Computed values

2H-aluminum nitride, at 15 GPa; AM05; volume: 9.8 Å³ per atom [experimental value: AlN (P63mc) at ambient pressure: volume 10.43 Å³/atom (diffraction)]
cubic potassium antimonide; DFT (PBEsol) (remark: doubtful); volume: 36.3 Å³ per atom [experimental value: volume 38.29 Å³/atom (diffraction)]
tetragonal CaPd2As2 (calcium palladium arsenide) (I4/mmm); DFT (PBEsol); volume: 18.6 Å³ per atom
trigonal intermetallic Pt2Cu (P-3m1); r2SCAN meta-GGA; volume: 14.2 Å³ per atom
tetragonal ordered Sr0.5Ca0.5O (P4/mmm); DFT-LDA; volume: 14.8 Å³ per atom
NiAs-type NiBi (P63/mmc); DFT (PBEsol); volume: 18.9 Å³ per atom
monoclinic ordered Sc0.25Al0.75N (Cm); PET-OMAD-S (machine-learned potential); volume: 11.3 Å³ per atom
B2 LuAu (Pm-3m), +3% biaxial strain in the (001) plane; r2SCAN meta-GGA; volume: 22.1 Å³ per atom [experimental value: unstrained LuAu (Pm-3m): volume 21.35 Å³/atom (diffraction)]
delta-AuSn, -1.6% biaxial strain in the (11-20) plane; PET-MAD-S 1.6 (machine-learned potential); volume: 22.7 Å³ per atom [experimental value: unstrained AuSn (P63/mmc): volume 22.35 Å³/atom (diffraction)]
Ca2BeN2 (I4/mmm); DFT (PBE); volume: 14.7 Å³ per atom
tetragonal intermetallic NiCuAl2 (P4/mmm); DFT (PBE); volume: 12.7 Å³ per atom
cubic intermetallic LiPt2 (Fd-3m); r2SCAN meta-GGA; volume: 16.7 Å³ per atom [experimental value: volume 18.29 Å³/atom (diffraction)]